Computed values

We ran HSE06+D3 on CsBiSc2Se6 (space group Cm) and found that its theoretical band gap is 1.73 eV.

We ran r2SCAN+U on RbLi2FeF6 (space group No. 148) and found that its theoretical band gap is 3.93 eV.

We ran r²SCAN on Ir$_{5}$Pd$_{2}$P$_{3}$ (space group Cmcm) and found that its theoretical band gap is 0.00 eV.

We ran HSE06 on B$_{2}$CSe (space group I$\bar{4}$2d) and found that its theoretical band gap is 1.57 eV.

When GdCuOSe (space group P4/nmm) is calculated with PBE, the theoretical band gap is 1.04 eV.

When CoBeSi (space group P4/nmm) is calculated with r²SCAN, the theoretical band gap is 0.00 eV.

When lanthanum antimonide (space group P4/mmm) is calculated with HSE06, the theoretical band gap is 0.00 eV. As measured, LaSb (NaCl type, Fm-3m) has a band gap of 0 eV (a metal, no gap).

When KY$_{2}$CuS$_{4}$ (space group Cmcm) is calculated with HSE06, the theoretical band gap is 2.01 eV.

When CsHgI$_{2}$Br (space group Pbam) is calculated with r2SCAN+rVV10, the theoretical band gap is 0.53 eV.

When NaCa$_{3}$TaN$_{4}$ (space group P$\bar{1}$) is calculated with PBE, the theoretical band gap is 1.76 eV.

When (NS$_{2}$F$_{2}$)(BF$_{4}$) (space group Imm2) is calculated with r2SCAN+D4, the theoretical band gap is 2.71 eV.

We ran r2SCAN0 on hexagonal cesium magnesium chloride (space group P6$_{3}$/mmc) and found that its theoretical band gap is 7.88 eV. Experiment gives it a band gap of 8.5 eV.

We ran PBEsol on MgV2O6 (space group I4/mmm) and found that its theoretical band gap is 2.93 eV.

When rock salt silver iodide is calculated with HSE06+D3, the theoretical band gap is 1.64 eV. In experiments on AgI (phase not stated), the band gap is 2.9 eV (approximate).

We ran r2SCAN+rVV10 on NaFe$_{2}$VS$_{4}$ (space group Cm) and found that its theoretical band gap is 0.71 eV.

We ran r2SCAN+U on NiCo$_{2}$TiO$_{5}$ (space group P1) and found that its theoretical band gap is 2.16 eV.

When Si$_{6}$C$_{8}$N$_{3}$F$_{15}$ (space group P3) is calculated with r2SCAN+rVV10, the theoretical band gap is 0.12 eV.

When MgSiAs2 (space group C222) is calculated with r²SCAN, the theoretical band gap is 1.24 eV. As measured, MgSiAs2 (I-42d) has a band gap of 1.83 eV.

When NaBrF$_{6}$ (space group R$\bar{3}$) is calculated with r²SCAN, the theoretical band gap is 4.43 eV.

When Au$_{3}$TeI (space group R3m) is calculated with HSE06, the theoretical band gap is 3.34 eV.

When vacancy-ordered double perovskite cesium hafnium chloride is calculated with an optimally tuned hybrid with spin-orbit coupling, the theoretical band gap is 7.62 eV. Measurements on Cs2HfCl6 (Fm-3m) find an optical gap of 5.6 eV (powder, photoluminescence excitation maximum of the intrinsic 375 nm emission).

When Li$_{2}$C$_{12}$ICl (space group P3) is calculated with HSE06, the theoretical band gap is 0.06 eV.

When EuIr$_{4}$Al (space group Cmmm) is calculated with r²SCAN, the theoretical band gap is 0.00 eV.

We ran r²SCAN on RbCuTa$_{2}$Te$_{5}$ (space group P2$_{1}$/m) and found that its theoretical band gap is 0.00 eV.

We ran r²SCAN on BaPd5Sb3 (space group Cmcm) (no spin) and found that its theoretical band gap is 0.00 eV.

We ran GW (G₀W₀@r2SCAN) on KNa$_{2}$VO$_{4}$ (space group Pmn2$_{1}$) (start: r²SCAN) and found that its theoretical band gap is 6.93 eV.

When chalcopyrite CuBS$_{2}$ is calculated with HSEsol, the theoretical band gap is 2.64 eV. Experiment gives it an optical gap of 3.61 eV (at an unstated temperature, by diffuse reflectance, on a powder).

When CaB2O4 (space group C2/c) is calculated with HSE06, the theoretical band gap is 7.18 eV.

When potassium bismuth sulfide (space group R$\bar{3}$m) is calculated with HSE06+D3, the theoretical band gap is 2.17 eV. When it is measured, the band gap is 1.55 eV (powder, diffuse reflectance).

We ran r²SCAN on HoThAsSe (space group P4/mmm) (remark: 4f levels left out) and found that its theoretical band gap is 0.00 eV.

When Ag$_{3}$BS$_{3}$ (space group R3c) is calculated with r²SCAN, the theoretical band gap is 0.99 eV.

When PdIn2S4 (space group I4/m) (start: r²SCAN) is calculated with GW (G₀W₀@r2SCAN), the theoretical band gap is 2.97 eV.